DFT results

1. AlInCdO4 (space group Imma): PBE formation energy from the elements -1.9 eV per atom
2. MoTiSeTe3, atomically thin sheet: PBE DOS within ~0.2 eV of E_F 0.591 states/eV per atom
3. Co (space group Fm-3m), -1.5% uniaxial strain along [110], other dimensions held: optB88-vdW DOS within ~0.2 eV of E_F 1.133 states/eV per atom, avg. Fermi velocity v_F 3.740 10⁵ m/s, near-E_F spin polarization -71.82 %, highest spin moment of any atom 1.587 Bohr magnetons [measured: Co (cubic close-packed (fcc), nanocrystalline, Fm-3m): ordered moment = 1.8 μB (film, 21.6 nm, for Co, 300 K, SQUID magnetometry)]
4. PtCoSi2 (space group Pmc2_1), +1.5% biaxial strain in the (001) plane: PBEsol mean atomic volume 13 Å³ per atom
5. α-quartz silicon(IV) oxide (space group P3_221), -1.5% biaxial strain in the (0001) plane: PBEsol energy difference ΔE with respect to the unstrained lattice 1.960 meV atom⁻¹, average in-plane normal stress (+ tensile, − compressive) -1.242 GPa
6. Sb2CoNiO6 (space group P4mm): SevenNet-0 (machine-learned potential) mean atomic volume 12 Å³ per atom
7. VTaO5 (space group P2/m): vdW-DF-cx mean atomic volume 13 Å³ per atom [measured: VTaO5 (Pnma): volume = 16.19 Å³/atom (diffraction)]
8. LiNaS2 (space group P3m1), +1.5% biaxial strain in the (0001) plane: PET-OMat-S (machine-learned potential) energy difference ΔE with respect to the unstrained lattice 1.985 meV atom⁻¹, average in-plane normal stress (+ tensile, − compressive) 1.029 GPa
9. Ta3SbO10 (space group Pm): mBJ calculated VBM–CBM gap 2.1 eV
10. GePb3 (space group P-4m2): PBEsol mean atomic volume 36 Å³ per atom
11. ZnO (space group P4/nmm): LDA (remark: without LO-TO splitting) maximum zone-center phonon frequency (no LO-TO splitting) 599 cm⁻¹ [measured: ZnO (P63mc): highest zone-centre phonon = 552 cm⁻¹ (the silent B1 mode, at 10 K, by inelastic neutron scattering, on a single crystal)]
12. NbTaNa2O6 (space group R3), +1% biaxial strain in the (0001) plane: MACE-MPA-0 (machine-learned potential) mean atomic volume 13 Å³ per atom
13. Ga3InSe4 (space group Cm), +1.6% biaxial strain in the (100) plane: GLLB-SC reciprocal of the direction-averaged inverse hole effective mass 0.245 mₑ
14. cubic niobium(IV) carbide: PW91 mean atomic volume 11 Å³ per atom [measured: volume = 11.16 Å³/atom (diffraction)]
15. Na2PtH4 (space group I4/mmm), +3% biaxial strain in the (100) plane: PBE0@PBE calculated lowest direct bandgap 3.927 eV
16. Cr3Te4 (space group C2/m), -3% biaxial strain in the (010) plane: PBE longest center-to-vertex distance in the Te coordination polyhedron 2.842 angstrom, strain perpendicular to the (010) plane 2.405 %